Calculated properties

formula & symmetry & case & functional & remark & result & expt. \\
\hline
orthorhombic Cd2 S1 Se1 & I2_12_12_1, no. 24 & under biaxial strain of +1% in the (001) plane & r2SCAN & - & volume 27.2 Å³/atom & - \\
Cu2GaInSe4 & I-4 & +1.2% biaxial strain in the (001) plane & PBEsol & - & volume 22.9 Å³/atom & - \\
rhombohedral Pb1 Si2 Sn2 & R3m, no. 160 & - & SevenNet-0 (machine-learned potential) & - & formation energy 0.28 eV/atom & - \\
monoclinic Al3 Cu1 & C2/m, no. 12 & +1.2% uniaxial strain parallel to [100] & MACE-MPA-0 (machine-learned potential) & without LO-TO splitting & highest zone-center phonon 304 cm-1 & - \\
Os & P63/mmc & - & LDA & - & lowest optical phonon at the zone centre (negative if imaginary) 171.5 cm⁻¹ & - \\
Sn4SiGe3 & Pm & - & PBE & - & formation energy 0.05 eV/atom & - \\
monoclinic Mo1 W2 Zr1 & P2/m, no. 10 & applied [001]–[010] shear of +1.5% & PBE & - & mean distance to the nearest neighbour 2.760 Å; shortest distance from Zr to its first shell of neighbours 2.780 Å; longest distance from Zr to its first shell of neighbours 2.852 Å & - \\
cubic Al2 Li1 Ni1 & Fm-3m, no. 225 & - & PBE & - & density of states within about 0.2 eV of the Fermi level 0.255 states/eV per atom; mean Fermi velocity 9.169 10⁵ m/s & - \\
orthorhombic O9 Pb3 Sn2 Zr1 & Cmmm, no. 65 & - & PBE+U & - & electron effective mass 0.39 m_e & - \\
spinel LiTi2O4 & Fd-3m & - & MACE-MPA-0 (machine-learned potential) & - & volume 10.7 Å³/atom & volume 10.55 Å³/atom (diffraction) \\
double perovskite Sm2MnNiO6 & - & - & PBE+U & - & volume 11.6 Å³/atom & - \\
orthorhombic Ge3 O8 Si1 & Cmmm, no. 65 & biaxially strained by +1.5% in the (001) plane, cell otherwise fixed & r2SCAN & - & mean distance to the nearest neighbour 1.839 Å; shortest distance from Ge to its first shell of neighbours 1.875 Å; longest distance from Ge to its first shell of neighbours 1.952 Å & - \\
monoclinic O1 Sb2 Si1 Ti1 & Cm, no. 8 & - & PBEsol & - & mean distance from the Sb site to its 3 nearest neighbours 2.712 Å & - \\
rhombohedral N4 Nb3 Zr1 & R-3m, no. 166 & - & r2SCAN & doubtful & density of states within about 0.2 eV of the Fermi level 0.445 states/eV per atom & - \\
tetragonal Hf1 Mo1 Se4 & P4/mmm, no. 123 & - & LDA & - & density of states within about 0.2 eV of the Fermi level 0.601 states/eV per atom; spin polarisation near the Fermi level -47.39 %; largest spin moment on one atom 1.321 μB & - \\
lead selenide (PbSe) & - & two-dimensional crystal & PBE & - & ionization potential 4.50 eV & - \\